Q: What does vdW-DF-cx give for Na2Zn2CSe (space group P4mm, tetragonal) (+1.2% uniaxial strain along [001])?
A: The calculated minimum direct band gap is 0.743 eV.

Task: estimate the SevenNet-l3i5 (machine-learned potential) result for lutetium sesquioxide (space group P-4m2, tetragonal).
Answer: mean atomic volume 15 Å3/atom
When Lu2O3 (I213) is measured, the volume is 13.94 Å³/atom (diffraction).

Task: estimate the AM05 result for PdHgPb4 (space group I422) (-2% uniaxial strain along [001]).
Answer: D(E) averaged from about 0.2 eV below to about 0.2 eV above EF 0.401 states/eV per atom, elastic strain energy 1.815 meV per atom and σ (uniaxial, tension positive) -1.173 GPa

Task: estimate the GGA-PBE result for Ru3Ni (space group Immm, orthorhombic).
Answer: D(E) averaged from about 0.2 eV below to about 0.2 eV above EF 1.122 states/eV per atom and mean magnitude of the group velocity on the Fermi surface 3.435 10⁵ m/s

Q: What does GGA-PBE give for a 2D sheet of Pt3CdSe4 (on the lattice of Pt3GeSe4) (remark: doubtful)?
A: The ionisation energy is 5.3 eV.

Q: What does GGA-PBEsol give for AgMg4As3 (space group P-6m2, hexagonal)?
A: The D(E) averaged from about 0.2 eV below to about 0.2 eV above EF is 0.258 states/eV per atom.

Task: estimate the PET-OMAD-S (machine-learned potential) result for HfSnS4 (space group I212121, orthorhombic).
Answer: formation energy -0.8 eV atom⁻¹

Q: What does MACE-MPA-0 (machine-learned potential) give for NiRh2Sn (space group Fm-3m, cubic)?
A: The mean atomic volume is 15 Å3/atom.
In the lab, it shows a volume of 14.44 Å³/atom (diffraction).

Q: What does SevenNet-0 (machine-learned potential) give for Cs2CuAsCl6 (space group Fm-3m, cubic)?
A: The mean atomic volume is 27 Å3/atom.

Q: What does GW (G0W0@PBEsol) give for cesium hexafluorobromate(V) (space group R-3, rhombohedral)?
A: The calculated minimum direct band gap is 7.084 eV.

Task: estimate the MACE-MPA-0 (machine-learned potential) result for Re3Mn3In2C2 (space group P-4m2, tetragonal) (-4.5% biaxial strain in the (001) plane, other dimensions held) (remark: not the ground state).
Answer: elastic strain energy 96.41 meV per atom and average in-plane stress (tensile positive) -30.43 GPa

Task: estimate the HSE result for Ge2SbPO (space group Cm, monoclinic) (-2.25% biaxial strain in the (100) plane, other dimensions held).
Answer: calculated bandgap 0.0 eV

Q: What does GGA-PBE give for TaNb5N6 (space group P3m1, trigonal)?
A: The D(E) averaged from about 0.4 eV below to about 0.4 eV above EF is 0.346 states/eV per atom.

Q: What does MACE-MPA-0 (machine-learned potential) give for Hf2NbN3 (space group I4/mmm) (+2.4% uniaxial strain along [001], other dimensions held)?
A: The elastic strain energy is 9.548 meV per atom and the σ (uniaxial, tension positive) is 10.49 GPa.

Task: estimate the GGA-PBE result for defect chalcopyrite cadmium aluminum sulfide.
Answer: length of lattice vector a 5.634 Å, lattice parameter c 10.26 Å, crystal density 3.005 g/cm³ and average nearest-neighbor distance 2.316 Å
Measurements on it find a = 5.552 Å (tetragonal, single crystal) and a density of 3.06 g/cm³ (thiogallate).

Task: estimate the DFT-LDA result for YAg4In (space group F-43m) (-1.5% biaxial strain in the (001) plane) (remark: doubtful).
Answer: D(E) averaged from about 0.2 eV below to about 0.2 eV above EF 0.087 states/eV per atom

Task: estimate the r²SCAN result for Ni4GeSi (space group P-6m2).
Answer: D(E) averaged from about 0.2 eV below to about 0.2 eV above EF 0.554 states/eV per atom

Q: What does GGA-PBEsol give for IrNiCu2 (space group P4mm, tetragonal)?
A: The frequency of the lowest Γ-point optical mode (negative values denote imaginary frequencies) is 115.2 cm⁻¹.

Q: What does GGA-PBEsol give for ordered Hf0.5Ti0.5Se2 (space group P21/m, monoclinic) (remark: without LO-TO splitting)?
A: The highest Γ-point phonon frequency is 270 cm⁻¹.

Q: What does GGA-PBE give for lonsdaleite-type elemental tin (-3% biaxial strain in the (11-20) plane)?
A: The mean atomic volume is 35 Å3/atom.
Measurements on unstrained Sn (I41/amd) find a volume of 27.05 Å³/atom (diffraction).

Task: estimate the GGA-PBEsol result for Ga2AlAs3 (space group P3m1, trigonal) (+1.5% biaxial strain in the (0001) plane).
Answer: calculated minimum direct band gap 0.415 eV

Q: What does MACE-MPA-0 (machine-learned potential) give for ZrPtNi2Si4 (space group Pm, monoclinic) (+4.5% shear strain between [010] and [001])?
A: The elastic strain energy is 4.043 meV per atom and the shearing stress (τ) is 1.927 GPa.

Q: What does MACE-MPA-0 (machine-learned potential) give for Gd2AsO2 (space group I4/mmm, tetragonal)?
A: The shear modulus (VRH average) is 13.76 GPa, the E_Hill is 39.17 GPa, the elastic stiffness c11 is 146.8 GPa, the elastic stiffness c12 is 69.12 GPa, the elastic stiffness c13 is 51.46 GPa and the elastic stiffness c33 is 132.9 GPa.

Task: estimate the GGA-PBEsol result for ordered Cd0.5Zn0.5Se (space group P3m1, trigonal) (remark: without LO-TO splitting).
Answer: highest Γ-point phonon frequency 210 cm⁻¹

Q: What does PET-OMat-S (machine-learned potential) give for AuAg2Sb (space group P3m1)?
A: The mean atomic volume is 20 Å3/atom.

Q: What does GFN1-xTB (tight binding) give for carbon (space group Fd-3m, cubic) (-2% biaxial strain in the (001) plane)?
A: The reciprocal of the direction-averaged inverse hole effective mass is 0.408 m_e, the elastic strain energy is 17.36 meV per atom and the average in-plane stress (tensile positive) is -25.70 GPa.
Experiment gives unstrained C (diamond, Fd-3m) a hole mass of 1.1 m_e (300 K).

Task: estimate the PET-MAD-S 1.6 (machine-learned potential) result for GeSiN2O (space group Cm).
Answer: mean atomic volume 13 Å3/atom

Task: estimate the DFT-LDA result for Ge3C (space group P-6m2, hexagonal).
Answer: mean atomic volume 17 Å3/atom

Q: What does GGA-PBE give for As2FeAlO6 (space group R3m, rhombohedral)?
A: The maximum spin magnetic moment on a single atom is 4.143 μ_B.

Task: estimate the HSE result for MnSnSe3 (space group R3, rhombohedral) (-2% uniaxial strain along [0001]).
Answer: net magnetic moment μ 0.8 Bohr magnetons per atom

Q: What does rigid-ion Morse (force field) give for ordered Ba0.5Sr0.5TiO3 (space group P4mm, tetragonal) (+1.6% biaxial strain in the (001) plane, other dimensions held) (remark: doubtful)?
A: The elastic strain energy is 6.858 meV per atom and the average in-plane stress (tensile positive) is 5.301 GPa.

Task: estimate the HSE06@PBE result for B20 RuGe (space group P213, cubic).
Answer: calculated bandgap 0.4 eV
Experiment gives it a band gap of 0.15 eV (B20 cubic, ceramic, electrical resistivity).